Computed values

When cubic MgRh$_2$S$_4$ in Fd$\bar{3}$m, cubic is calculated with DFT-r2SCAN, the ρ$_{calc}$ is 4.60 g/cc, the energy above the convex hull of competing phases is 33 meV per atom and the cohesive energy per atom is 4.38 eV atom⁻¹.
We ran rev-vdW-DF2 on rhombohedral GeSb$_2$PTeI$_3$ in R3m, rhombohedral and found that its magnetic moment is 0.00 μB/atom.
We ran DFT-r2SCAN on triclinic Sr$_2$Zr$_7$O$_{16}$ in P$\bar{1}$, triclinic and found that its modulus of elasticity in shear is 78 GPa and its Young's modulus of elasticity is 204 GPa.
When orthorhombic Rb$_2$PdBi$_2$ in Cmcm, orthorhombic is calculated with DFT-HSE06, the computed electronic band gap is 0.83 eV.
When V3O7 in C2/c is calculated with r2SCAN+U, the incompressibility is 83 GPa.
When orthorhombic ordered Hf$_{0.5}$Ti$_{0.5}$O$_2$ in Cmmm, orthorhombic is calculated with DFT-HSE06, the formation enthalpy is -3.36 eV atom⁻¹. When HfTiO4 (orthorhombic alpha-PbO2 type, disordered, Pbcn) is measured, the formation enthalpy is -2034 kJ/mol, or -3.513 eV/atom (powder, 298 K, oxide-melt solution calorimetry with tabulated oxide enthalpies).
We ran Boltzmann equation in PET-MAD, on a structure that the potential relaxed and DFT didn't on rhombohedral AgBaHfTaO$_6$ in R3, rhombohedral (temperature: 300) and found that its mean lattice thermal conductivity κ$_L$ at 300 K (BTE, machine learning potential) is 2.77 W/mK, its lattice contribution to the thermal conductivity at 300 K, maximum over all directions (Boltzmann transport, machine-learnt potential) is 2.79 W/mK, its Boltzmann-transport lattice thermal conductivity κ$_l$ along the poorest-conducting direction at 300 K from a machine-learned force field is 2.72 W/mK, its anisotropy factor κ$_{lat}$(max)/κ$_{lat}$(min) at T = 300 K from the BTE with MLIP force constants is 1.02, its average lattice thermal conductivity without isotope scattering at 300 K from the Boltzmann transport equation with a machine-learned interatomic potential is 2.77 W/mK and its MLIP-BTE average phonon linewidth normalized by frequency at 300 K is 5.23 %.
We ran DFT-r2SCAN on BiN in R3m and found that its computed electronic band gap is 0.19 eV.
We ran DFT-HSE06 on monoclinic ordered Cd$_{0.5}$Zn$_{0.5}$Sb in P2$_1$/c, monoclinic and found that its computed E$_g$ (direct) is 0.62 eV.
We ran DFT-r2SCAN on LiSr6Al6SbO18 in R-3 and found that its magnetic moment is 0.00 μB/atom.
We ran Boltzmann equation in r2SCAN+rVV10 on monoclinic Cs$_4$ZnBeSn$_2$Te$_8$ in Cc, monoclinic and found that its wave-like tunneling fraction of the lattice thermal conductivity at 300 K from r2SCAN with van der Waals corrections is 42 %, its κ$_L$,max/κ$_L$,min at 300 K (r2SCAN, BTE) is 1.77, its lowest directional κ$_L$ at 300 K (r2SCAN, phonon BTE) is 0.20 W/mK, its mean relative phonon linewidth at 300 K (dispersion-corrected r2SCAN) is 4.9 % and its average lattice thermal conductivity at 300 K from the Boltzmann transport equation with r2SCAN is 0.29 W/mK.
We ran HSEsol on orthorhombic CdSe$_2$ in Pbca, orthorhombic and found that its formation enthalpy is -0.42 eV atom⁻¹.
When Zn3MnO4 in Pmn21 (temperature: 300) is calculated with Boltzmann equation in r2SCAN+U, the r2SCAN+U BTE mode-averaged phonon linewidth normalized by frequency at 300 K is 0.89 % and the κ$_C$/(κ$_P$ + κ$_C$) at T = 300 K (r2SCAN+U phonon BTE) is 1.60 %.
When tetragonal Cs$_3$MnO$_4$ in I$\bar{4}$2m, tetragonal is calculated with r2SCAN+U (remark: the magnetic order is undecided), the highest magnetic moment on any atom is 1.57 Bohr magnetons, the magnetisation μ$_{0M}$ is 0.12 T and the ferromagnetic stabilization energy relative to the lowest competing magnetic order is -0.2 meV per magnetic atom.
We ran phonons at Γ and the response to a field (r2SCAN) on orthorhombic Ge$_3$O$_3$N$_2$ in Cmc2$_1$, orthorhombic (temperature: 300, bands: hse06, carriers: electrons, doping: 19) and found that its static dielectric constant ε$_s$ (AMSET input) is 6.6 and its effective polar phonon energy is 60 meV.
We ran DFT-r2SCAN on monoclinic GeB$_4$O$_8$ in C2, monoclinic and found that its ρ$_{calc}$ is 3.37 g/cc, its energy above the convex hull of competing phases is 58 meV per atom and its cohesive energy per atom is 6.27 eV atom⁻¹.
When calcite-type iron(III) borate (wavelength: 193) is calculated with DFT-HSE06, the HSE06 refractive index at 193 nm is 1.63 and the HSE06 birefringence at 193 nm is 0.121.
We ran DD-RSH-CAM with spin-orbit coupling on tetragonal SrPtH$_4$ in I4/mcm, tetragonal and found that its computed lowest direct band-to-band transition energy minus band gap in DD-RSH-CAM is 0.48 eV.
When Nb4As3Se in P-6m2 (spin-orbit: if heavy) is calculated with DFT-r2SCAN, the r2SCAN electron-phonon resistivity at 300 K in the lowest-resistivity direction, including any SOC correction is 18.79 μΩ cm, the ratio of worst-direction to best-direction resistivity in r2SCAN, after any SOC correction is 1.55, the resistivity due to phonon scattering at 77 K, calculated with Ziman's formula is 3.02 μΩ cm, the r2SCAN phonon-limited temperature coefficient of resistivity α at 300 K with any correction for spin-orbit coupling is 0.377 % per K, the τ$_{Drude}$ (300 K, r2SCAN, SOC-corrected where applicable) is 22.2 fs and the Drude plasma frequency from r2SCAN, SOC-corrected where applicable is 2.99 eV.
When orthorhombic lithium chromite in Pnma, orthorhombic is calculated with r2SCAN+rVV10, the magnetic moment is 0.00 μB/atom.
We ran DFT-r2SCAN on TaNb2Sn in Ama2 and found that its incompressibility is 178 GPa.
We ran DFT-r2SCAN on orthorhombic NiZnGa in Cmcm, orthorhombic and found that its ρ$_{calc}$ is 8.40 g/cc, its cohesive energy per atom is 3.16 eV atom⁻¹ and its DOS at the Fermi level is 0.366 per eV per atom.
When rhombohedral Ca$_3$Sc$_2$S$_5$ in R$\bar{3}$m, rhombohedral is calculated with DFT-r2SCAN, the minimum ħω_p over polarizations is 0.19 eV, the ω$_p$,mid/ω$_p$,max (principal values) is 1, the planar-surface α$_s$ is 61 %, the visible light transmittance of a film 200 nm thick is 24 %, the −Re(ε)/Im(ε) at a wavelength of 555 nm is 0.00 and the optical reflectance for 555 nm light is 15 %.
We ran DFT-HSE06 on tetragonal AgZn$_2$AlO$_4$ in I$\bar{4}$2m, tetragonal and found that its computed electronic band gap is 1.89 eV.